With r2SCAN meta-GGA, we obtain for Ta3Cu2C2 (space group R-3m) a magnetization M of 0.00 Bohr magnetons per atom. Calculations on MgGa3OS4Cl (space group P-3m1) with r2SCAN+rVV10 yield an E_f of -1.29 eV/atom. Calculations on a neutral vacant aluminum site in Ni2AlB2 (space group Cmmm) with r2SCAN meta-GGA yield a change in net magnetic moment per vacancy of 0.00 μB. With r2SCAN with independent particles and HSE06's gap, where absorption reaches 1 per μm, we obtain for HfSn3O8 (space group Pmmm) (gap: HSE06, wavelength: 589, thickness: 500) (remark: 0.73 eV above the gap) an E(α = 1 μm⁻¹) of 3.91 eV. With r2SCAN+rVV10, against HSE06's band edges, we obtain for phosphorus replacing sulfur in perovskite strontium hafnium sulfide (space group Pnma) an acceptor PL peak energy of 0.80 eV and a classical capture barrier of 0.34 eV. Calculations on WMoSe4 (space group Cmc2_1) with r2SCAN meta-GGA yield a magnetization M of 0.00 Bohr magnetons per atom. Calculations on Sc2Nb3Si4 (space group P4_12_12) with r2SCAN meta-GGA yield a magnetization M of 0.00 Bohr magnetons per atom. With r2SCAN+U, we obtain for MnFe2GaO6 (space group P-1) a maximum atomic magnetic moment μ_max of 3.88 μB, a spontaneous magnetization of 0.00 T and an energetic preference for ferromagnetism over the lowest-lying alternative ordering of -152 meV per magnetic atom. Calculations on NaTaW3O12 (space group C2/c) with SCAN yield an E_f of -2.44 eV/atom. With r2SCAN+rVV10, we obtain for NaTl4In5Se10 (space group R-3m) a calculated band gap of 0.43 eV. With r2SCAN meta-GGA, we obtain for a neutral vacant nitrogen site in CaGd3Y4N8 (space group I4/mmm) (under nitrogen-rich conditions) a formation energy of 0.54 eV. With HSE06 hybrid DFT, we obtain for tellurium(IV) oxide (space group P2_1/c) a calculated E_g (direct) of 4.36 eV. Experimentally, TeO2 (alpha-TeO2 (paratellurite), P41212) has a smallest direct gap of 3.79 eV (powder, diffuse reflectance spectroscopy). With r2SCAN meta-GGA, we obtain for Sm3Al3V2O12 (space group Ia-3d) (remark: 4f levels left out) a calculated band gap of 0.87 eV. With r2SCAN meta-GGA, we obtain for Hf2CN (space group I4_1/amd) a calculated density of 13.20 g/cc, a signed distance to the hull of all other phases (positive above) of -13 meV/atom, a cohesive energy of 7.85 eV/atom and a DOS at the Fermi level of 0.20 per eV per atom. With DFT-LDA, we obtain for Ba4CuNiTi2O12 (space group Cm) (compare: mixture) a V_LDA of 12.39 Å³/atom, a formation energy in the local density approximation of -2.663 eV/atom and a largest magnetic moment on any atom from DFT-LDA of 0.36 μB. Calculations on RbSr3Cu11GaO16 (space group Cm) with HSE06 hybrid DFT yield a V/N of 14.2 Å³/atom.